At the HSE12 level, MgZrIrCo (space group F-43m) shows an atomic volume of 15 Å³ per atom. At the PET-MAD-S 1.6 (machine-learned potential) level, BaSr2Ca3 (space group P4/mmm) shows a formation energy from the elements of 0.0 eV per atom. At the MACE-MPA-0 (machine-learned potential) level, CrPd2Zn (space group Fmmm) shows a bulk elastic modulus of 146 GPa. At the r2SCAN level, CoCu3 (space group R-3m) (using the CoPt3 cell parameters) shows an electronic density of states near the Fermi level (within about 0.2 eV) of 0.457 states/eV per atom, an avg. Fermi velocity v_F of 6.059 10⁵ m/s, a DOS spin polarization near E_F of -30.44 % and a maximum spin magnetic moment on a single atom of 2.147 Bohr magnetons. At the r²SCAN+D3(BJ) level, In2SeS (space group R3m) shows a m_e* of 0.15 m_0. According to PET-OMat-S (machine-learned potential), Hf3VP4 (space group P3m1) has a formation energy from the elements of -1.1 eV per atom. At the r2SCAN level, Cd2Zn4Se4STe (space group P1) shows a mass density of 5.322 g/cm³, a mean distance to the closest neighbouring atom of 2.458 Å, an a-axis length of 6.758 Å, a b-axis lattice constant of 7.148 Å, a unit-cell edge length c of 7.164 Å and a mean separation ⟨d⟩ between cadmium and its 4 closest neighbors of 2.641 Å. According to PBE0-1/3, SrCO3 (space group R3m) (+1.5% uniaxial strain along [0001], other dimensions held) has a calculated VBM–CBM gap of 7.8 eV. According to r2SCAN, ordered SrHg2Al0.5In0.5Si (space group C2) has a lowest ω_opt(Γ) (< 0 if imaginary) of 26.17 cm⁻¹. At the PBEsol+D3(BJ) level, MgCdS2 (space group R3m) shows a formation energy from the elements of -1.1 eV per atom. According to WC, Cd2HgZn3S6 (space group P3m1) (+2% biaxial strain parallel to (10-10), zero out-of-plane strain) has a calculated VBM–CBM gap of 0.6 eV. According to r2SCAN, SrAl2Se4 (space group Cccm) has a formation energy from the elements of -1.5 eV per atom. According to PET-OMat-S (machine-learned potential), TaSb2 (tantalum diantimonide) (space group I4/mmm) has an atomic volume of 22 Å³ per atom. According to PBEsol, RbLiTeF6 (space group P312) has a bulk elastic modulus of 23 GPa. At the r2SCAN level, Cs2TlVSe4 (space group I-42m) (-1.5% uniaxial strain along [110]) shows an atomic volume of 36 Å³ per atom. At the r2SCAN level, MnAg2AuS4 (space group I-42m) (+1% biaxial strain in the (001) plane, other dimensions held) shows a mean distance to the closest neighbouring atom of 2.325 Å, a shortest Mn nearest-neighbour distance of 2.215 Å and a maximum distance from Mn to its first-shell neighbors of 2.215 Å. According to HSE06, CaZn (space group Cmcm) has an electronic density of states near the Fermi level (within about 0.2 eV) of 0.612 states/eV per atom and an avg. Fermi velocity v_F of 5.565 10⁵ m/s. According to PBEsol, Ag2HgSnS2Se2 (space group Fmm2) ((001)-plane biaxial strain: -2.4%) has an atomic volume of 25 Å³ per atom. According to optPBE-vdW, Mg2Cd2Se3S (space group P1) has an atomic volume of 26 Å³ per atom. According to r²SCAN+rVV10, MoTi2SiC4 (space group P3m1) has a formation energy from the elements of -0.1 eV per atom. According to HISS, ordered AlP0.8Sb0.2 (space group R3m) (remark: without LO-TO splitting) has a highest-frequency Γ mode without LO–TO splitting of 488 cm⁻¹. At the HSE12s level, Zr3C2P (space group P63/mmc) shows an atomic volume of 15 Å³ per atom. In the lab, GeO2 (rutile, P42/mnm) shows a band gap of 4.68 eV. According to DD-r²SCANH, GeO2 (space group P21/c) has a calculated minimum direct band gap of 8.045 eV. When unstrained NbS2 (P63/mmc) is measured, the band gap is 0 eV (a metal, no gap). According to HSE06+D3(BJ), NbS2 (niobium disulfide) (space group R-3m) (-1.5% biaxial strain parallel to (0001), zero out-of-plane strain) has a calculated VBM–CBM gap of 0.0 eV. At the vdW-DF-C09 level, MgTaCu4 (space group F-43m) shows an electronic density of states near the Fermi level (within about 0.2 eV) of 0.692 states/eV per atom. At the r2SCAN level, ordered In0.5Ga0.5Bi (space group I-42d) (remark: metallic, and in good metals electrons carry most of the heat; the lattice part leaves out scattering by electrons, so may be too high) shows a lowest ω_opt(Γ) (< 0 if imaginary) of 28.06 cm⁻¹, a mean phonon thermal conductivity κ_ph at a temperature of 300 K of 8.731 W/m-K, a 300 K lattice thermal conductivity (LTC) transverse to the c axis of 9.008 W/m-K, a κ_ph ∥ c at room temperature of 8.176 W/m-K and an average κ_L at room temperature (isotopically pure) of 8.742 W/m-K. According to r2SCAN, Sr2ZnCdO2Te2 (space group Cm) has a lowest ω_opt(Γ) (< 0 if imaginary) of 33.66 cm⁻¹, an orientationally averaged electronic relative permittivity ε_r,∞ of 5.329 and a directionally averaged long-wavelength refractive index of 2.308. According to r2SCAN, In3GaAl2P2As4 (space group P1) has a mass density of 4.668 g/cm³, a mean distance to the closest neighbouring atom of 2.444 Å, an a-axis length of 7.112 Å, a b-axis lattice constant of 7.119 Å, a unit-cell edge length c of 7.128 Å and a mean separation ⟨d⟩ between gallium and its 4 closest neighbors of 2.450 Å. At the PET-MAD-S 1.6 (machine-learned potential) level, LiZrRhSi (space group F-43m) shows a bulk elastic modulus of 136 GPa. At the r²SCAN+D3(BJ)-ATM level, MgSnO3 (space group Pnma) shows a calculated minimum direct band gap of 3.121 eV. At the evGW0@r²SCAN level, ordered Ga0.5Al0.5N (space group R3m) shows a calculated minimum direct band gap of 4.506 eV. According to PBEsol, Ca2Mg2AsS2Cl (space group Imm2) has a formation energy from the elements of -1.6 eV per atom.